Simulation summary

[r2SCANh] Ba2SiS4 (Pnma): magnetic moment per atom = 0.0 μB per atom
[r2SCAN meta-GGA] tetragonal CmTlPb₂Po₄ (I4̄m2): heat of formation = -0.6 eV/atom
[HSE06 hybrid DFT] Cu2TaNbO6 (R-3): calculated smallest valence-to-conduction band separation at the same k-point = 1.73 eV
[HSE06 hybrid DFT] Rb3TiS3Br (P63): calculated smallest valence-to-conduction band separation at the same k-point = 1.76 eV
[r2SCAN+U] Mn2ScRuO6 (R3): heat of formation = -2.3 eV/atom
[r2SCAN meta-GGA] cubic In₃U (Pm3̄m): highest magnetic moment on any atom = 2.56 Bohr magnetons, spontaneous magnetization = 0.00 T, magnitude of the spin polarization at the Fermi level = 0.0 %, energetic preference for ferromagnetism over the lowest-lying alternative ordering = -41 meV per magnetic atom [experiment: ordered moment = 1 μB (AuCu3 type, for U, neutron diffraction or Mössbauer)]
[r2SCAN+rVV10] ErHTe (P-6m2): compression modulus = 80 GPa
[r2SCAN+U] triclinic VMn₂O₆ (P1): heat of formation = -2.0 eV/atom
[r2SCAN meta-GGA] cubic polonium dioxide (Fm3̄m): magnetic moment per atom = 0.0 μB per atom
[DFT (PBE)] orthorhombic Au₄SrCs₂ (Pbam): density = 6.63 g/cm^3, signed distance to the hull of all other phases (positive above) = 151 meV/atom, cohesive energy E_c = 2.53 eV/atom, density of states at the Fermi energy = 0.05 per eV per atom
[r2SCAN meta-GGA] tetragonal Be₂Ni₅V (P4/mmm): magnetic moment per atom = 0.1 μB per atom
[r2SCAN+D3] monoclinic NHCl₄ (C2/m): density = 1.91 g/cm^3
[rev-vdW-DF2] trigonal TaHfC (P3m1): density = 13.88 g/cm^3, signed distance to the hull of all other phases (positive above) = 80 meV/atom, density of states at the Fermi energy = 1.07 per eV per atom
[r2SCAN meta-GGA] tetragonal NiFeH (P4/mmm): magnetic moment per atom = 1.1 μB per atom
[r2SCAN+U] MnSbO4 (I41md): density = 6.08 g/cm^3, density of states at the Fermi energy = 0.025 per eV per atom
[DFT (PBE)] orthorhombic BiTl₂Cs₂ (Cmce): calculated bandgap = 0.8 eV
[r2SCAN meta-GGA] orthorhombic MnVSrB₆ (Imm2), no spin: modulus of rigidity = 165 GPa, Young's modulus (Y) = 391 GPa
[r2SCAN+U] orthorhombic FeMgRbF₆ (Imma): heat of formation = -3.2 eV/atom
[r2SCAN meta-GGA] hexagonal barium digermanide (P6₃/mmc): heat of formation = -0.6 eV/atom
[r2SCAN+rVV10] Ba2BeSe2F2 (Ibam): V/N = 22 A^3/atom
[DFT (PBE)] cubic GaBe₄Rh (F4̄3m): V/N = 10 A^3/atom
[r2SCANh] chalcostibite copper antimony disulfide: V/N = 21 A^3/atom [experiment: volume = 20.70 Å³/atom (diffraction)]
[r2SCAN+rVV10] rhombohedral Mn₃CoTlO₈ (R3̄m): modulus of rigidity = 33 GPa, Young's modulus (Y) = 85 GPa
[r2SCAN+rVV10] monoclinic AuCoSe₂Br₄ (C2): heat of formation = -0.3 eV/atom
[an optimally tuned hybrid with spin-orbit coupling] monoclinic BeIF (P2₁/c): calculated bandgap = 7.7 eV
[r2SCAN+U] Fe2O(PO4) (P4122): calculated bandgap = 0.2 eV
[r2SCAN+rVV10] orthorhombic CsIClF₃ (Immm): V/N = 24 A^3/atom
[r2SCAN+rVV10] trigonal Be₂SrN₂ (P3̄m1): modulus of rigidity = 116 GPa, Young's modulus (Y) = 275 GPa
[r2SCAN meta-GGA] monoclinic MnMgS₂ (C2/c): highest magnetic moment on any atom = 4.32 Bohr magnetons, spontaneous magnetization = 0.00 T, energetic preference for ferromagnetism over the lowest-lying alternative ordering = -111 meV per magnetic atom
[r2SCAN meta-GGA] Na2FeCrS4 (P2/c): highest magnetic moment on any atom = 3.81 Bohr magnetons, spontaneous magnetization = 0.00 T
[r2SCAN+U] orthorhombic vanadium(III) chloride (Fddd): density = 2.70 g/cm^3 [experiment: VCl3 (R-3): density = 2.82 g/cm³ (293 K, pyknometry)]
[r2SCAN+rVV10] orthorhombic BaO₂·2H₂O (Cmm2): magnetic moment per atom = 0.0 μB per atom